Q: What does r²SCAN give for the (11-20) facet of HfNbC2 [P-6m2] (6.4 Å film)?
A: The density of states within about 0.2 eV of the Fermi energy is 0.531 states/eV per atom.

Task: estimate the HSE06@PBE result for the (010) facet of InGa2P3 [Imm2] (5.9 Å film).
Answer: VBM depth below vacuum 5.76 eV

Task: estimate the PBEsol result for Na5MgAg2O4 [C2] (far pair).
Answer: a-axis length 7.972 Å, cell length b 10.83 Å, lattice parameter c 8.080 Å and d_min(Mg–Mg) 4.560 Å

Task: estimate the SevenNet-0 (machine-learned potential) result for a neutral interstitial carbon atom (C_{i}) in FeCoNi [I4mm] (27-atom cell, from the pure elements) (remark: doubtful: it relaxed to a cell whose proportions differ from the given one's by over 8%).
Answer: ΔEf 0.36 eV

Task: estimate the LDA result for substitutional boron on the silicon site (B_{Si}) in ZnSiN2 [R3m] (25% B) (remark: doubtful).
Answer: net spin magnetisation per cell 0.157 μB and maximum local spin moment 0.042 μB

Task: estimate the SCAN result for substitutional boron on the germanium site (B_{Ge}) (site 2 of 2) in SnGe2SiO8 [Imm2] (25% B).
Answer: maximum local spin moment 0.637 μB

Task: estimate the HSE06@PBE result for kieserite-type MgH2SeO5.
Answer: calculated largest energy gap near the Fermi level 5.419 eV and calculated HOMO-LUMO energy gap ΔEHL 5.419 eV

Task: estimate the LDA result for the (11-20) facet of InGaAsSb [R3m] (4.3 Å film).
Answer: CBM depth below vacuum 3.94 eV

Task: estimate the LDA result for the (100) facet of HfTiGe2Si2 [C2] (8.8 Å film).
Answer: work function Φ 4.34 eV

Task: estimate the r²SCAN result for K4ZnP2 [R-3m].
Answer: calculated largest energy gap near the Fermi level 1.292 eV and calculated HOMO-LUMO energy gap ΔEHL 1.292 eV

Q: What does PET-MAD-S 1.6+D3(BJ) (machine-learned potential) give for BiIn2SbTe6 [Cm]?
A: The bulk modulus B0 is 32 GPa.

Task: estimate the r²SCAN result for the (110) surface of fluorite-type SrCl2 [Fm-3m] (17.1 Å film).
Answer: calculated Eg^dir 5.341 eV
Experiment gives bulk SrCl2 (Fm-3m) a band gap of 7.5 eV (Cl K and L2).

Q: What does PBEsol give for a two-dimensional (2D) nanosheet of Zr2VSe6?
A: The work function Φ is 5.54 eV.

Q: What does HSE06 give for a two-dimensional (2D) nanosheet of Bi3SbTe6 [Cm] (1 layer)?
A: The calculated Eg^dir is 1.545 eV.

Task: estimate the PBEsol result for Sn3PbF8 [Pm-3m] (remark: doubtful: the cell and its end members may not have kept one structure).
Answer: energy relative to the composition-weighted average of PbF2 and SnF2 in their Fm-3m forms 0.296 meV per atom

Q: What does PBEsol give for Ti2GeSi3 [C222]?
A: The density of states within about 0.4 eV of the Fermi energy is 0.355 states/eV per atom.

Task: estimate the PBE+D3 result for a neutral antimony-on-arsenic antisite (Sb_{As}) in ordered AlAs0.25Sb0.75 [Cm] (32-atom cell, from the pure elements) (remark: doubtful: it includes the strain energy of another functional's geometry).
Answer: ΔEf 0.66 eV

Q: What does mBJ give for In6AlGaN8 [Cm]?
A: The effective mass of electrons is 0.14 mₑ.

Q: What does PBEsol give for the (100) facet of HfMoSi [Pnma] (10.4 Å film)?
A: The surface energy σ is 3.19 J m-2.

Task: estimate the PBE+D3(BJ) result for a neutral tin-on-sulfur antisite (Sn_{S}) in SnPtSSe3 [P3m1] (24-atom cell).
Answer: average outward displacement of the defect's nearest neighbors 0.037 Å and largest displacement of a host atom 0.101 Å

Q: What does PBE give for the (001) facet of δ-TiN (6.4 Å film)?
A: The density of states within about 0.2 eV of the Fermi energy is 0.402 states/eV per atom.

Task: estimate the r²SCAN result for substitutional aluminum on the zinc site (Al_{Zn}) in ordered Mg0.75Zn0.25O [Pm-3m] (1 in 4).
Answer: a-axis length 4.230 Å, average distance from the dopant site to its 6 nearest neighbors 1.940 Å and ΔV_atom/V_atom 0.797 %

Task: estimate the LDA result for Sc2AlInGa2N6 [C2].
Answer: calculated bandgap 2.16 eV

Q: What does vdW-DF-C09 give for a two-dimensional (2D) nanosheet of 2H-NbS2 [P63/mmc] (3 layers)?
A: The work function Φ is 6.19 eV.